Simulation summary

Zr<sub>5</sub>TaC<sub>2</sub>N<sub>4</sub> (P-6m2) / PET-OMAD-S (machine-learned potential) / bulk modulus K: 230 GPa
Zr2VAl3 (R-3m) / HSE12s (remark: doubtful) / bulk modulus K: 115 GPa
NbNi<sub>3</sub>Si<sub>4</sub> (R3) / DFT-PBEsol / bulk modulus K: 175 GPa
Rb2HgBr3Cl (Cm) / DFT-PBEsol / bulk modulus K: 18 GPa
SrSnSO<sub>6</sub> (P312) / DFT-PBEsol / bulk modulus K: 112 GPa
Rb2NaIrCl6 (I4/m) / DFT-r2SCAN / bulk modulus K: 26 GPa
K4H4TeSSe2 (No. 8) / HSE12s / bulk modulus K: 12 GPa
SrCaLa<sub>2</sub>Rh (P4/mmm) / MACE-MPA-0 (machine-learned potential) / bulk modulus K: 34 GPa
TiNbMo<sub>6</sub> (Amm2) / PET-OMAD-S (machine-learned potential) / bulk modulus K: 223 GPa
Ca<sub>3</sub>PBr<sub>3</sub> (Pm-3m) / PET-OMAD-S (machine-learned potential) / bulk modulus K: 41 GPa
FeSi (Pm-3m) / PET-OMAD-S (machine-learned potential) / bulk modulus K: 240 GPa [experiment: bulk modulus = 225 GPa (powder, experimental equation of state to 67 GPa)]
LiSiNO (R3m) / SevenNet-l3i5 (machine-learned potential) / bulk modulus K: 122 GPa